First-principles data

MgIn$_2$B$_2$O$_6$ [P$\bar{1}$]; DFT (r2SCAN); shear modulus G 39.9 GPa; Young's modulus E 105 GPa; Poisson ratio (ν) 0.31; crystallographic density D$_x$ 4.70 g/cm³; bulk modulus −V(∂P/∂V) 77.7 GPa; elastic anisotropy index Aᵁ 2.0
ErCu(TeO3)2Br [#14]; DFT (r2SCAN); shear modulus G 30.9 GPa; Young's modulus E 77.9 GPa; Poisson ratio (ν) 0.26; crystallographic density D$_x$ 5.97 g/cm³; bulk modulus −V(∂P/∂V) 48.8 GPa; elastic anisotropy index Aᵁ 1.1
Mn$_5$MgO$_9$F [P1]; r2SCAN+U; shear modulus G 49.7 GPa; Young's modulus E 122 GPa; Poisson ratio (ν) 0.22; crystallographic density D$_x$ 4.13 g/cm³; bulk modulus −V(∂P/∂V) 59.0 GPa; elastic anisotropy index Aᵁ 3.3
TiZn4 [Imma]; DFT (r2SCAN); shear modulus G 49.2 GPa; Young's modulus E 128 GPa; Poisson ratio (ν) 0.30; crystallographic density D$_x$ 7.05 g/cm³; bulk modulus −V(∂P/∂V) 107 GPa; elastic anisotropy index Aᵁ 0.60
Sr2RhO3 [Immm]; DFT (r2SCAN); shear modulus G 65.9 GPa; Young's modulus E 166 GPa; Poisson ratio (ν) 0.26; crystallographic density D$_x$ 6.02 g/cm³; bulk modulus −V(∂P/∂V) 109 GPa; elastic anisotropy index Aᵁ 0.82
GaCuTi [P6$_3$/mmc]; DFT (r2SCAN); shear modulus G 82.9 GPa; Young's modulus E 206 GPa; Poisson ratio (ν) 0.25; crystallographic density D$_x$ 6.98 g/cm³; bulk modulus −V(∂P/∂V) 133 GPa; elastic anisotropy index Aᵁ 0.10
Rb$_2$Zn(H$_2$P$_2$O$_7$)$_2$·2H$_2$O [P$\bar{1}$]; DFT (r2SCAN); shear modulus G 12.5 GPa; Young's modulus E 31.9 GPa; Poisson ratio (ν) 0.28; crystallographic density D$_x$ 2.81 g/cm³; bulk modulus −V(∂P/∂V) 22.4 GPa; elastic anisotropy index Aᵁ 2.5
dinickel boride [C2/m]; DFT (r2SCAN); shear modulus G 100 GPa; Young's modulus E 266 GPa; Poisson ratio (ν) 0.33; crystallographic density D$_x$ 8.12 g/cm³; bulk modulus −V(∂P/∂V) 255 GPa; elastic anisotropy index Aᵁ 1.2 [experimental value: Ni2B (CuAl2 type, I4/mcm): density 7.9 g/cm³; Ni2B (I4/mcm): bulk modulus 236.8 GPa (powder, high-pressure X-ray diffraction)]
VCrCoIr [Pmmm]; DFT (r2SCAN); shear modulus G 97.2 GPa; Young's modulus E 253 GPa; Poisson ratio (ν) 0.30; crystallographic density D$_x$ 11.4 g/cm³; bulk modulus −V(∂P/∂V) 207 GPa; elastic anisotropy index Aᵁ 1.8
NiMgGe$_2$O$_6$ [C2/c]; r2SCAN+U; shear modulus G 52.2 GPa; Young's modulus E 137 GPa; Poisson ratio (ν) 0.31; crystallographic density D$_x$ 4.60 g/cm³; bulk modulus −V(∂P/∂V) 121 GPa; elastic anisotropy index Aᵁ 0.42
magnesium tin nitride [I$\bar{4}$2d]; DFT (r2SCAN); shear modulus G 64.6 GPa; Young's modulus E 167 GPa; Poisson ratio (ν) 0.29; crystallographic density D$_x$ 5.09 g/cm³; bulk modulus −V(∂P/∂V) 133 GPa; elastic anisotropy index Aᵁ 1.6
Zn(NO3)2 [R3]; r2SCAN+rVV10; shear modulus G 20.3 GPa; Young's modulus E 52.2 GPa; Poisson ratio (ν) 0.28; crystallographic density D$_x$ 3.31 g/cm³; bulk modulus −V(∂P/∂V) 35.6 GPa; elastic anisotropy index Aᵁ 5.5